- rhombohedral LaCo₂Ge (#166): DFT (LDA) (remark: without LO-TO splitting) ω_max(Γ) 288 cm⁻¹
- tetragonal SnSi₂CGe₂ (#119): DFT (PBEsol) (remark: without LO-TO splitting) ω_max(Γ) 508 cm⁻¹
- monoclinic ordered Hf₀.₅Ti₀.₅S₂ (#7): PET-OMat-S (machine-learned potential) (remark: without LO-TO splitting) ω_max(Γ) 374 cm⁻¹
- trigonal LiGaS₂ (#164): PET-OMAD-S (machine-learned potential) (remark: without LO-TO splitting) ω_max(Γ) 364 cm⁻¹
- rhombohedral ScInO₃ (#148): MACE-MPA-0+D3(BJ) (machine-learned potential) (remark: without LO-TO splitting) ω_max(Γ) 610 cm⁻¹
- Co3Ni (P4/mmm): MEAM (force field) (remark: without LO-TO splitting) ω_max(Γ) 288 cm⁻¹
- monoclinic RuNiGe₂ (#4): SevenNet-l3i5 (machine-learned potential) (remark: without LO-TO splitting) ω_max(Γ) 280 cm⁻¹
- monoclinic HfWO₄ (#4): PET-OMAD-S (machine-learned potential) (remark: without LO-TO splitting) ω_max(Γ) 741 cm⁻¹
- LuTlAsCl (R3m): PBE+D3(BJ) (remark: without LO-TO splitting) ω_max(Γ) 194 cm⁻¹
- Fe2CoNi (P4/mmm): EAM (force field) (remark: without LO-TO splitting) ω_max(Γ) 278 cm⁻¹
- ScInGa2O6 (P-3m1): SevenNet-l3i5 (machine-learned potential) (remark: without LO-TO splitting) ω_max(Γ) 630 cm⁻¹
- NaLiAl2O4 (C2/m): DFT (PBEsol) (remark: without LO-TO splitting) ω_max(Γ) 687 cm⁻¹
- tetragonal MnCo₃ (#123): MEAM (force field) (remark: without LO-TO splitting) ω_max(Γ) 248 cm⁻¹
- monoclinic Co₅Pt (#10): MEAM (force field) (remark: without LO-TO splitting) ω_max(Γ) 255 cm⁻¹
- monoclinic Fe₂Ni₃ (#12): EAM (force field) (remark: without LO-TO splitting) ω_max(Γ) 420 cm⁻¹
- half-Heusler TiNiSi: DFT (PBE) (remark: without LO-TO splitting) ω_max(Γ) 328 cm⁻¹
- BiSb3S3Te3 (Cm): SevenNet-0+D3(BJ) (machine-learned potential) (remark: without LO-TO splitting) ω_max(Γ) 232 cm⁻¹
- monoclinic HfSnS₂Se₂ (#6): SevenNet-0+D3(BJ) (machine-learned potential) (remark: without LO-TO splitting) ω_max(Γ) 292 cm⁻¹
- CaNiZnP2 (I-4m2): PET-OMat-S (machine-learned potential) (remark: without LO-TO splitting) ω_max(Γ) 299 cm⁻¹
- monoclinic Bi₂Sb₂SeTe₅ (#8): SevenNet-l3i5+D3(BJ) (machine-learned potential) (remark: without LO-TO splitting) ω_max(Γ) 165 cm⁻¹
- In2Al3AsSb4 (R3m): MACE-MPA-0 (machine-learned potential) (remark: without LO-TO splitting) ω_max(Γ) 293 cm⁻¹
- BiSbSe2Te (R3m): PET-OMAD-S+D3(BJ) (machine-learned potential) (remark: without LO-TO splitting) ω_max(Γ) 183 cm⁻¹; vs measured: highest zone-centre phonon = 186.6 cm⁻¹ (5 K, polarised Raman scattering)
- monoclinic Ni₃Sn₂Sb₂ (#12): PET-OMat-S (machine-learned potential) (remark: without LO-TO splitting) ω_max(Γ) 234 cm⁻¹
- trigonal HfWN₂ (#164): SevenNet-0 (machine-learned potential) (remark: without LO-TO splitting) ω_max(Γ) 653 cm⁻¹